DFT results

HSE06 gives tin dioxide (SnO2) in Imm2 a calculated band gap of 1.49 eV. Experimentally, SnO2 (P42/mnm) has a band gap of 3.6 eV (0 K). HSE06 gives Rb4RuO5 in C2 a calculated band gap of 2.67 eV. HSE06 predicts that NbMo2Te5I in R3m has a calculated band gap of 0.53 eV. r2SCAN+U gives molybdenum tetrafluoride (MoF4) in Cmmm a calculated band gap of 2.82 eV. r2SCAN+rVV10 predicts that antifluorite rubidium sulfide in Fm-3m has a calculated band gap of 2.28 eV. HSE06 predicts that YPtP in P63/mmc has a calculated band gap of 0.00 eV. DD-r2SCANH gives titanium dioxide(B) in C2/m a calculated band gap of 4.85 eV. As measured, it has a band gap of 3.0 eV (TiO2 (B), n-type). r2SCAN gives UNbB4 in Pbam a calculated band gap of 0.00 eV. evGW0 predicts that KZnP in P63/mmc has a calculated band gap of 1.96 eV. r2SCAN+U predicts that ilmenite-type cobalt(II) titanate has a calculated band gap of 2.88 eV. In experiments on it, the band gap is 2.28 eV. HSE06 predicts that potassium pyrocarbonate (K2C2O5) in Pmc21 has a calculated band gap of 6.76 eV. r2SCANh gives Be5B12 in R3m a calculated band gap of 0.14 eV. r2SCAN+rVV10 predicts that cesium nonachlorodibismuthate (Cs3Bi2Cl9) in R-3m has a calculated band gap of 3.39 eV. In the lab, Cs3Bi2Cl9 (Pnma) shows an optical gap of 3.28 eV (the energy of the exciton peak, at room temperature, by spectroscopic ellipsometry, on a single crystal). HSE06 gives Ba2SbCl in R-3m a calculated band gap of 1.40 eV. HSE06 predicts that sodium hexachlorohafnate (Na2HfCl6) in P21/c has a calculated band gap of 5.50 eV. DD-r2SCANH with spin-orbit coupling gives TlCaZrF7 in Cmcm a calculated band gap of 8.47 eV. HSE06 gives CsRb4AuSn4 in I-4 a calculated band gap of 1.24 eV. HSE06 gives NaScS2 in R-3m a calculated band gap of 2.74 eV. HSE06 gives Pd3Br2Cl4 in C2/m a calculated band gap of 1.95 eV. HSE06 gives KNaSO4 in P-3m1 a calculated band gap of 6.98 eV. HSE06 predicts that LiOH·2H2O in Ama2 has a calculated band gap of 6.56 eV. HSE06 gives γ-silicon nitride a calculated band gap of 4.76 eV. As measured, Si3N4 (Fd-3m) has a band gap of 5.05 eV (γ, spinel, direct). HSE06 gives Cs2BiClF4 in P4/mmm a calculated band gap of 4.59 eV. HSE06 gives mercury titanate (HgTiO3) in R-3c a calculated band gap of 2.86 eV.